formula  space group  system  method  remark  calculated energy band gap [eV]  experiment
Cd2MgS2Se  P3m1  -  LDA  -  1.0  -
RuCo2NiSi8  P4/mmm  under an applied pressure of 8 GPa  PBE  -  0.0  -
CsScHf2O6  P4/mmm  on the lattice of CsYHf2O6  PBEsol  -  1.7  -
CLLC  P4/mmm  (001) in-plane biaxial strain of -1%  PBE  -  3.5  -
iron  Im-3m  spin-paired calculation  RPBE  -  0.0  Fe (Im-3m): band gap 0 eV (a metal, no gap)
InAlO3  R3c  -  r2SCAN  -  3.1  -
KTlTeCl6  P42/mmc  -  HSE06@PBE  -  3.0  -
Sr2ZrSnO6  I4/m  in the Sr2TiSnO6 lattice  WC  -  4.6  -
In4BAsSb4  R-3m  -  r2SCAN  -  0.0  -
WMoSe4  P-6m2  +1.2% biaxial strain in the (0001) plane  GW (G0W0 from PBE)  doubtful  0.8  Mo0.5W0.5Se2 (monolayer, P63/mmc): optical gap 1.63 eV (monolayer, 12 K, photoluminescence)
K3Cu3As2  R-3m  (0001) in-plane biaxial strain of -1.5%  LDA  -  0.9  -
CdMgSSe  P3m1  -  WC  -  1.6  -
InGa3Se4  P3m1  -1% biaxial strain in the (0001) plane  revPBE+D3(BJ)  -  0.9  -
Ti4PdPt3Sn4  P-43m  shear strain of +4.5% between the [110] and [001] directions  HSE06  -  1.0  -
Pb3Ge5  Pmm2  -  r2SCAN  -  0.0  -
PbTi2SnS6  P4/mmm  -  r2SCAN  -  0.0  -
WZrS2Te2  P-6m2  +1.5% biaxial strain in the (0001) plane, other dimensions held  r2SCAN  -  0.0  -
ThPt2Ge2  P4/nmm  (001) in-plane biaxial strain of +1%  r²SCAN+D3(BJ)  -  0.0  -
LuInGa2O6  R3  -  HSE06@PBE  -  4.3  -
AlNO4  P3221  -  PBE  -  5.3  -
CdZnS2  P63mc  -  GW (G0W0 from PBE)  -  2.3  -
SnSiO4  P-3m1  -  PBEsol  -  1.6  -
SiGe  R-3m  (11-20) in-plane biaxial strain of -1%  LDA  -  0.3  Si0.5Ge0.5 (alloy, amorphous): optical gap 1.45 eV (film, hydrogenated a-Si,Ge:H, about 50 at.% Ge, glow discharge, Tauc plot)
CdPd2  Fd-3m  -  LDA  -  0.0  -